{"compound": "ordered MgSe0.5Te0.5", "space_group": "No. 8", "system": "Se-site Sb (site 2 of 2), 1 out of 12", "method": "BEEF-vdW", "calculated maximum bandgap in the neighbourhood of the Fermi energy [eV]": 1.453, "calculated HOMO-LUMO gap [eV]": 0.375}
{"compound": "Mg3N2", "space_group": "No. 206", "system": "N-site F (site 1 of 2), 1 out of 16", "experimental value": "undoped Mg3N2 (anti-bixbyite, Ia-3): band gap = 2.8 eV", "method": "GGA-PBEsol", "calculated maximum bandgap in the neighbourhood of the Fermi energy [eV]": 0.801, "calculated HOMO-LUMO gap [eV]": 0.801}
{"compound": "Ni3V2O8", "space_group": "No. 64", "system": "vanadium-site Mo, 1 out of 4", "experimental value": "undoped Ni3V2O8 (Kagome staircase, commensurate antiferromagnetic state, Cmce): band gap = 2.35 eV (single crystal, 1.6 K, optical absorption)", "method": "HSE", "calculated maximum bandgap in the neighbourhood of the Fermi energy [eV]": 2.010, "calculated HOMO-LUMO gap [eV]": 1.078, "total spin magnetic moment of the cell [μ_B]": 11, "maximum site-projected spin moment [μ_B]": 1.724}
{"compound": "TiSn2S6", "system": "Ti-site Nb in a sheet, 1 out of 4", "method": "WC", "calculated maximum bandgap in the neighbourhood of the Fermi energy [eV]": 0.369, "calculated HOMO-LUMO gap [eV]": 0.000}
{"compound": "FrRbSb3", "space_group": "No. 69", "method": "HSE", "calculated maximum bandgap in the neighbourhood of the Fermi energy [eV]": 0.483, "calculated HOMO-LUMO gap [eV]": 0.483}
{"compound": "ScInO3", "space_group": "R3", "system": "H substituting for O (site 2 of 2), 1 in 24", "method": "HSE12s", "remark": "doubtful: the cell isn't fully relaxed", "calculated maximum bandgap in the neighbourhood of the Fermi energy [eV]": 3.417, "calculated HOMO-LUMO gap [eV]": 1.093, "total spin magnetic moment of the cell [μ_B]": 1, "maximum site-projected spin moment [μ_B]": 0.176}
{"compound": "ordered Ga0.2Al0.8P0.4As0.6", "space_group": "No. 119", "system": "neutral Ga antisite on the Al site (next to 2 As and 2 P), 50 atoms per supercell", "method": "HSE", "calculated maximum bandgap in the neighbourhood of the Fermi energy [eV]": 2.135, "calculated HOMO-LUMO gap [eV]": 2.135}
{"compound": "CsPS3", "space_group": "No. 71", "method": "r2SCAN+rVV10", "calculated maximum bandgap in the neighbourhood of the Fermi energy [eV]": 2.256, "calculated HOMO-LUMO gap [eV]": 2.256}
{"compound": "In2Al5As7", "space_group": "R3m", "system": "Zn substituting for In (site 1 of 2), 1 in 6", "method": "r2SCAN+rVV10", "calculated maximum bandgap in the neighbourhood of the Fermi energy [eV]": 1.135, "calculated HOMO-LUMO gap [eV]": 0.000}
{"compound": "Na3Ca3AlAs4", "space_group": "No. 186", "system": "As-site P (4-fold site), 1 out of 16", "method": "r2SCAN50", "calculated maximum bandgap in the neighbourhood of the Fermi energy [eV]": 3.659, "calculated HOMO-LUMO gap [eV]": 3.659}
{"compound": "2H-WSe2", "space_group": "No. 194", "system": "W-site Ir, 1 out of 8", "experimental value": "WSe2 (P63/mmc): band gap = 1.2 eV (n-type)", "method": "r2SCAN+rVV10", "calculated maximum bandgap in the neighbourhood of the Fermi energy [eV]": 0.215, "calculated HOMO-LUMO gap [eV]": 0.000}
{"compound": "HgO", "space_group": "No. 15", "system": "Hg-site Al, 1 out of 18", "experimental value": "undoped HgO (Pnma): band gap = 2.2 eV (at an unstated temperature)", "method": "HSE06+D3(BJ)", "calculated maximum bandgap in the neighbourhood of the Fermi energy [eV]": 1.937, "calculated HOMO-LUMO gap [eV]": 0.000}
{"compound": "ordered Rb0.5Na0.5HgBr3", "space_group": "No. 148", "method": "HSE", "calculated maximum bandgap in the neighbourhood of the Fermi energy [eV]": 3.322, "calculated HOMO-LUMO gap [eV]": 3.322}
{"compound": "LaBiAl2O6", "space_group": "No. 146", "method": "SOGGA11-X", "calculated maximum bandgap in the neighbourhood of the Fermi energy [eV]": 6.574, "calculated HOMO-LUMO gap [eV]": 6.574}
{"compound": "Co2MoSi3", "space_group": "No. 160", "system": "Si-site Al (site 1 of 3), 1 out of 12", "method": "r²SCAN", "calculated maximum bandgap in the neighbourhood of the Fermi energy [eV]": 0.234, "calculated HOMO-LUMO gap [eV]": 0.000}
{"compound": "cubic Y2O3", "space_group": "Ia-3", "experimental value": "band gap = 5.6 eV (cubic)", "method": "PBE0", "calculated maximum bandgap in the neighbourhood of the Fermi energy [eV]": 6.372, "calculated HOMO-LUMO gap [eV]": 6.372}